Simulation summary

DFT-HSE06 gives a sheet of ZrTi3Se8 a calculated width of the largest electronic gap close to EF of 0.374 eV and a calculated occupied-unoccupied gap of 0.374 eV.
DFT-HSE06 predicts that a chlorine substitutional on fluorine (site 4 of 4) in Sr4Zn3F14 (No. 189) (1/28 substitution) has a calculated width of the largest electronic gap close to EF of 6.922 eV and a calculated occupied-unoccupied gap of 6.922 eV.
DFT-HSE06 predicts that a neutral beryllium-on-zinc antisite in Be2ZnTe3 (No. 9) (36-atom simulation cell) has a calculated width of the largest electronic gap close to EF of 2.784 eV and a calculated occupied-unoccupied gap of 2.784 eV.
DFT-HSE06 gives Cd3S2Se (No. 186) a calculated width of the largest electronic gap close to EF of 1.772 eV and a calculated occupied-unoccupied gap of 1.772 eV.
DFT-HSE06 predicts that a nitrogen substitutional on oxygen (site 5 of 8) in Hf2SnGeO8 (No. 6) (1/16 substitution) has a calculated width of the largest electronic gap close to EF of 2.410 eV, a calculated occupied-unoccupied gap of 2.410 eV, a total spin moment per cell of 1 μ_B and a largest single-site spin moment (m_max) of 0.554 μ_B.
r2SCAN+D3(BJ) gives neutral interstitial tellurium in Li2YBiTe4 (No. 10) (32-atom simulation cell) a calculated width of the largest electronic gap close to EF of 1.092 eV and a calculated occupied-unoccupied gap of 1.092 eV.
r2SCAN+D3(BJ) gives Sn2S3Se (No. 156) a calculated width of the largest electronic gap close to EF of 1.020 eV and a calculated occupied-unoccupied gap of 1.020 eV.
DD-RSH-CAM predicts that an aluminum substitutional on zinc in ZnReF6 (No. 148) (1/4 substitution) has a calculated width of the largest electronic gap close to EF of 4.618 eV, a calculated occupied-unoccupied gap of 0.193 eV, a total spin moment per cell of 11 μ_B and a largest single-site spin moment (m_max) of 1.915 μ_B.
DFT (LDA) gives Bi substituting for Pb in PbB2ZrO6 (R-3) (1 in 7) a calculated width of the largest electronic gap close to EF of 3.147 eV and a calculated occupied-unoccupied gap of 0.000 eV.
HSEsol gives a silicon substitutional on aluminum (next to 1 C and 3 N) in Al6C3N2 (No. 166) (1/24 substitution) a calculated width of the largest electronic gap close to EF of 0.496 eV and a calculated occupied-unoccupied gap of 0.000 eV.
DFT (LDA) gives a neutral vacancy on the potassium sublattice in KIBr2 (No. 166) (28-atom simulation cell) a calculated width of the largest electronic gap close to EF of 1.625 eV and a calculated occupied-unoccupied gap of 0.000 eV.
TM gives a neutral Ga vacancy (site 1 of 8) in Ga8P5As3 (P1) (32-atom cell) a calculated width of the largest electronic gap close to EF of 1.262 eV and a calculated occupied-unoccupied gap of 0.000 eV.
r2SCAN+D4 gives a mercury substitutional on gallium in AgCuInGaTe4 (No. 82) (doped with 20% mercury) a calculated width of the largest electronic gap close to EF of 0.552 eV and a calculated occupied-unoccupied gap of 0.000 eV.
DFT-PBEsol gives KClF6 (R-3) a calculated width of the largest electronic gap close to EF of 3.336 eV and a calculated occupied-unoccupied gap of 3.336 eV.
DFT-HSE06 predicts that a calcium substitutional on potassium in K2B2ZrO6 (No. 166) (1/8 substitution) has a calculated width of the largest electronic gap close to EF of 4.674 eV, a calculated occupied-unoccupied gap of 0.646 eV, a total spin moment per cell of 1 μ_B and a largest single-site spin moment (m_max) of 0.653 μ_B.
DSH predicts that a neutral indium-on-gallium antisite (site 1 of 3) in In4Ga3AlAs8 (No. 6) (32-atom simulation cell) has a calculated width of the largest electronic gap close to EF of 1.006 eV and a calculated occupied-unoccupied gap of 1.006 eV.
PBE0 predicts that AlBNP (No. 26) has a calculated width of the largest electronic gap close to EF of 2.282 eV and a calculated occupied-unoccupied gap of 2.282 eV.
DFT-HSE06 predicts that CaMnF6 (R-3) (remark: doubtful: it relaxed to a cell whose proportions differ from the given one's by over 8%) has a calculated width of the largest electronic gap close to EF of 5.638 eV, a calculated occupied-unoccupied gap of 5.638 eV and a largest single-site spin moment (m_max) of 2.645 μ_B.
Experimentally, undoped ZnTa2O6 (Pbcn) has a band gap of 4.36 eV. DFT-HSE06 predicts that a scandium substitutional on tantalum in ZnTa2O6 (No. 136) (1/8 substitution) has a calculated width of the largest electronic gap close to EF of 4.122 eV, a calculated occupied-unoccupied gap of 0.000 eV, a total spin moment per cell of 1.998 μ_B and a largest single-site spin moment (m_max) of 0.234 μ_B.
PBEsol0 predicts that a zirconium substitutional on ruthenium in Ba2LaRuO6 (No. 2) (1/4 substitution) (remark: not the ground state; doubtful) has a calculated width of the largest electronic gap close to EF of 1.002 eV.
mBEEF gives a neutral vacancy on the rubidium sublattice in RbGaPH (No. 156) (36-atom simulation cell) a calculated width of the largest electronic gap close to EF of 2.306 eV and a calculated occupied-unoccupied gap of 0.000 eV.
optPBE-vdW predicts that ZnSiPAs (No. 24) has a calculated width of the largest electronic gap close to EF of 1.241 eV and a calculated occupied-unoccupied gap of 1.241 eV.
In experiments on undoped Ba5Ta4O15 (P-3m1), the band gap is 3.98 eV (powder, UV-vis diffuse reflectance). DFT-HSE06 predicts that a scandium substitutional on barium (site 1 of 3) in hexagonal perovskite Ba5Ta4O15 (1/5 substitution) has a calculated width of the largest electronic gap close to EF of 4.413 eV and a calculated occupied-unoccupied gap of 0.000 eV.
Measurements on undoped Cu3V2O8 (P-1) find a band gap of 2.18 eV (powder, diffuse reflectance). LDA+U gives a rhenium substitutional on vanadium in alpha-Cu3V2O8 (1/4 substitution) a calculated width of the largest electronic gap close to EF of 0.561 eV and a calculated occupied-unoccupied gap of 0.000 eV.